Simulation summary

Formula, Symmetry, Case, Method, V/N [Å3/atom], measured
tetragonal SbSO, I4/mmm, -2% uniaxial strain along [110], HISS, 16.9, -
hexagonal CaHOBr, P63mc, -, HSE06 hybrid DFT, 17.6, -
AlBN2, P3m1, at 5 GPa, PET-OMat-S (machine-learned potential), 8.2, -
tetragonal Tl4GeSb2Te, I-42m, -, r2SCAN meta-GGA, 36.4, -
Mg2BeZnSe4, I-42m, -, PET-MAD-S 1.6+D3(BJ) (machine-learned potential), 22.5, -
orthorhombic CaCuIn2 intermetallic, Cmcm, at 0.5 GPa, HSE06 hybrid DFT, 22.4, CaCuIn2 (Cmcm) at ambient pressure: volume 22.09 Å³/atom (diffraction)
tetragonal ordered Hf0.5Zr0.5NbV2Ge2, I4mm, -, HISS, 15.6, -
monoclinic Sn5HgSe6 (tin mercury selenide), C2/m, -, r2SCAN meta-GGA, 26.6, -
triclinic GaSbSSe3, P1, -, HSE06 hybrid DFT, 30.2, -
rhombohedral GaRbC2O6, R-3, -, SevenNet-0 (machine-learned potential), 13.4, -
tetragonal tungsten digermanide, I4/mmm, +1% uniaxial strain along [110], optB88-vdW, 16.0, -
tetragonal AgHg2AlTe4 (silver mercury aluminum telluride), I-42m, -, r2SCAN0, 32.5, -
orthorhombic Al2InNP2, Imm2, at 8 GPa, AM05, 17.2, -
L12 Ni3Sn, Pm-3m, +0.8% uniaxial strain along [001], r2SCAN+SOC, 12.6, unstrained Ni3Sn (Pm-3m): volume 13.03 Å³/atom (diffraction)
tetragonal CaPtTe (calcium platinum telluride), I41md, -, r2SCAN meta-GGA, 25.0, -
Al2BiAsTe4, P2/m, -, AM05, 26.4, -